We ran HSE06 on tetragonal AgCuMgSiTe4 (I-4) and found that its calculated min. direct gap is 1.51 eV, its bandgap calculated with spin–orbit coupling (SOC) is 1.29 eV, its density is 5.15 g/cm^3 and its decomposition energy (negative if stable) is 11 meV per atom.

When LiVO2(OH)2 (C2) is calculated with HSE06, the calculated min. direct gap is 5.52 eV.

We ran HSE06 on tetragonal B2AsP (P-4m2) and found that its calculated min. direct gap is 1.99 eV, its bandgap calculated with spin–orbit coupling (SOC) is 1.74 eV, its density is 4.22 g/cm^3 and its decomposition energy (negative if stable) is 27 meV per atom.

When ThHf2Se6 (P-31m) is calculated with r2SCAN+rVV10, the calculated min. direct gap is 1.90 eV.

We ran HSE06 on triclinic (C2F4)5(C2IF3) (P1) and found that its calculated min. direct gap is 4.97 eV and its bandgap calculated with spin–orbit coupling (SOC) is 4.93 eV.

When orthorhombic MgBeS2 (Pna21) is calculated with HSE06, the calculated min. direct gap is 5.23 eV.

We ran HSE06 on Cu2HgSnTe2S2 (C2) and found that its calculated min. direct gap is 0.56 eV and its bandgap calculated with spin–orbit coupling (SOC) is 0.47 eV.

When Ca2Sb2O7 (Imma) is calculated with HSE06, the calculated min. direct gap is 4.16 eV, the density is 5.19 g/cm^3 and the decomposition energy (negative if stable) is -70 meV per atom.

When Rh2O3(II)-type Ga2O3 is calculated with HSE06, the calculated min. direct gap is 4.46 eV and the bandgap calculated with spin–orbit coupling (SOC) is 4.30 eV. Experimentally, Ga2O3 (beta, monoclinic, C2/m) has a band gap of 4.6 eV (powder, 300 K, diffuse reflectance). Experimentally, Ga2O3 (β, C2/m) has a smallest direct gap of 4.9 eV (ARPES).

When Ag2UW2O10 (Pnma) is calculated with HSE06, the calculated min. direct gap is 2.77 eV.

When orthorhombic Ba3Sr2(BO3)3Br (C2221) is calculated with r2SCAN+rVV10, the calculated min. direct gap is 4.53 eV.

We ran r2SCAN on orthorhombic KCuNi2O6 (Cmcm) and found that its calculated min. direct gap is 1.38 eV.

When chalcopyrite LiGaSe2 is calculated with HSE06, the calculated min. direct gap is 3.24 eV. Experimentally, it has a band gap of 3.4 eV (powder, optical band gap).

We ran r2SCAN+rVV10 on monoclinic Na2SnGeP2 (Pm) and found that its calculated min. direct gap is 1.46 eV.

We ran HSE06 on MgZnGaS3Cl (Pc) and found that its calculated min. direct gap is 2.74 eV, its density is 3.12 g/cm^3 and its decomposition energy (negative if stable) is 39 meV per atom.

When cubic Lu2S3 (Ia-3) is calculated with HSE06, the calculated min. direct gap is 3.22 eV and the bandgap calculated with spin–orbit coupling (SOC) is 3.18 eV. Measurements on Lu2S3 (corundum, R-3c) find a band gap of 3.18 eV.